DFT results

| Crystal | Space group | Case | Method | Remark | Result | expt. |
|---|---|---|---|---|---|---|
| Ag3 Au1 In4 | No. 156 | uniaxial strain ε = +0.8% along [0001] | RPBE | - | density of electronic states g(E) within roughly 0.2 eV on either side of the Fermi level 0.309 states/eV per atom | - |
| Au1 Bi1 I6 K2 | No. 225 | - | PET-OMAD-S (machine-learned potential) | - | softest optical mode frequency at q = 0 (negative if unstable) -29.51 cm-1 | - |
| Co7 Cu1 | No. 123 | - | EAM (force field) | - | bulk modulus B_0 167 GPa | - |
| N2 Sc1 Y1 | No. 123 | - | PET-MAD-S 1.6 (machine-learned potential) | - | bulk modulus B_0 162 GPa | - |
| Ga2 P1 Sb1 | No. 156 | lattice fixed to that of In2PSb | PET-OMAD-S (machine-learned potential) | - | G_VRH 24.46 GPa; Hill-averaged Young's modulus 51.63 GPa; elastic stiffness constant C11 52.22 GPa; elastic stiffness constant C12 6.58 GPa; elastic stiffness constant C13 -1.15 GPa; elastic stiffness constant C33 61.11 GPa | - |
| Ga1 Ge2 Sb1 Te5 | No. 156 | P3m1 site ordering, fraction of unlike pairs = 40% | MACE-MPA-0 (machine-learned potential) | doubtful: it includes the strain energy of another functional's geometry | relative energy taking the P3m1 atomic ordering with 20% unlike-species pairs as zero 7.547 meV atom⁻¹ | - |
| H2 In1 K1 O2 | No. 5 | - | r²SCAN+D3(BJ) | doubtful: it includes the strain energy of another functional's geometry | formation energy from the elements -1.18 eV atom⁻¹ | - |
| zinc-blende AlP | No. 216 | - | PBE+D3(BJ) | - | cell volume per atom 20.3 Å³/atom | - |
| GdOBr | P4/nmm | - | PBE+D3(BJ) | - | lattice parameter a 3.892 angstrom; lattice constant c 7.932 angstrom; density ρ 6.997 g/cm³; ⟨d_NN⟩ 2.571 angstrom; shortest Br–X distance (X in the first shell) 3.174 angstrom; distance from bromine to the furthest atom in its first coordination sphere 4.013 angstrom | a = 3.895, c = 8.116 Å |
| Cd1 Te2 Zn1 | No. 115 | at p = 4.5 GPa | HSE06@PBE | - | calculated band gap 1.93 eV | - |
| Ga3 In1 N3 Sb1 | No. 156 | - | DFT (LDA) | - | density of electronic states g(E) within roughly 0.2 eV on either side of the Fermi level 0.135 states/eV per atom | - |
| Hf2 S6 Zr1 | No. 164 | uniaxial strain ε = +0.75% along [1-100] | PBE+D3(BJ) | - | calculated direct gap E_g,dir 1.380 eV | - |
| SnGeSe2 | R3m | - | PET-OMAD-S (machine-learned potential) | without LO-TO splitting | highest Γ-point phonon frequency 182 cm-1 | - |
| BaPbN2C2S2Cl2 | Pm | - | DFT-PBEsol | - | lattice parameter a 5.733 angstrom; unit-cell parameter b 4.424 angstrom; lattice constant c 8.552 angstrom; density ρ 4.132 g/cm³; ⟨d_NN⟩ 1.952 angstrom; ∠(a, c) of the conventional cell 99.98 deg | - |
| Fe1 Ni1 Pd1 Pt1 | No. 47 | under biaxial strain of -4.5% in the (010) plane | SevenNet-l3i5 (machine-learned potential) | - | strain energy 38.04 meV atom⁻¹; mean in-plane stress σ_∥ (positive = tensile) -11.01 GPa | - |
| ZnSiS3 | Cc | +1.5% uniaxial strain along [001] | SevenNet-l3i5 (machine-learned potential) | - | cell volume per atom 21.9 Å³/atom | - |
| B2 YCu | - | at p = 3 GPa | DFT-PBEsol | - | cell volume per atom 19.4 Å³/atom | - |
| Au1 Ga1 Te2 | No. 164 | lattice fixed to that of AuAlTe2 | LDA (VWN) | - | density of electronic states g(E) within roughly 0.2 eV on either side of the Fermi level 0.444 states/eV per atom; mean carrier speed at the Fermi energy 7.318 10⁵ m/s | - |
| Nb1 Ti3 | No. 139 | - | MS2 | doubtful: it includes the strain energy of another functional's geometry | formation energy from the elements 0.09 eV atom⁻¹ | - |
| As1 Ga3 Sb2 | No. 44 | uniaxial strain ε = -2.4% along [100] | PBE+rVV10L | - | calculated band gap 0.00 eV | - |
| Cr1 N3 Ti1 V1 | No. 156 | - | DFT-PBE | - | total magnetic moment per atom 0.40 μB per atom | - |
| La1 O3 Sc1 | No. 12 | - | DFT-PBEsol | - | cell volume per atom 16.0 Å³/atom | La1 O3 Sc1 (Pnma): volume = 13.31 Å³/atom (diffraction) |
| alpha-Ti3C2Si | - | uniaxial strain ε = -0.5% along [1-100] | DFT (r2SCAN) | - | average transverse strain 0.100 % | - |
| La1 O3 Ti1 | No. 156 | lattice fixed to that of LaScO3 | DFT-PBE | - | total magnetic moment per atom 0.20 μB per atom | unstrained La1 O3 Ti1 (phase not stated): saturation moment per atom = 0.0014 μB (polycrystal, 4.2 K, weak ferromagnet, approximate value) |